First-principles data

Q: What does PET-OMat-S (machine-learned potential) give for rhombohedral Sc3MnNi6Cu6 [No. 146]?
A: The volume per atom is 13 A^3/atom.

Q: What does DFT-r2SCAN give for CsRbPdH4 [P-4n2]?
A: The volume per atom is 23 A^3/atom.

Task: estimate the DFT-r2SCAN result for KAgF3 [Pnma].
Answer: volume per atom 16 A^3/atom
When it is measured, the volume is 16.09 Å³/atom (293 K, diffraction).

Task: estimate the DFT-PBEsol result for orthorhombic PtNi2 [No. 63].
Answer: volume per atom 12 A^3/atom